formula	symmetry	case	observed	theory	remark	calculated band gap [eV]
WNbO5	I4mm, No. 107	-	-	vdW-DF-cx	-	0.00
GdRu4Ga8	I4/mmm	-1.5% biaxial strain in the (001) plane	-	PBEsol	-	0.00
niobium pentachloride (NbCl5)	P21/c, No. 14	-	NbCl5 (C2/m): band gap 2.7 eV	LDA	-	2.01
HgCaF2I2	R-3m, No. 166	-	-	HSE06@PBE	-	3.70
PbHfBa2O6	P4/mmm, No. 123	-	-	HSE06@PBE	doubtful: the step to a band edge, which was taken from another method's bands, may not hold here	1.95
B2AlN3	Imm2, No. 44	-	-	GW (G0W0@PBE)	-	4.52
NiCu3	Cmmm	at 1.5 GPa	Cu0.75Ni0.25 (alloy, Fm-3m) at ambient pressure: band gap 0 eV (metallic, no gap)	WC	-	0.00
Cd4Hg2SSe5	P3m1	+1% uniaxial strain along [0001]	-	LDA	-	0.00
KBi2	Fd-3m	+3.6% biaxial strain in the (001) plane, other dimensions held	unstrained KBi2 (Fd-3m): band gap 0 eV (a metal, no gap)	PBE+D3(BJ)	-	0.00
SiTi	Fm-3m	-0.5% biaxial strain in the (001) plane	unstrained SiTi (Pnma): band gap 0 eV (metallic, no gap)	PBEsol	-	0.00
Pb2TiS6	P-3m1, No. 164	+1.5% isotropic strain within the (0001) plane	-	PBE0	doubtful: the step to a band edge, which was taken from another method's bands, may not hold here	1.26
ZrSiC2	P3m1	-	-	PBE	-	0.21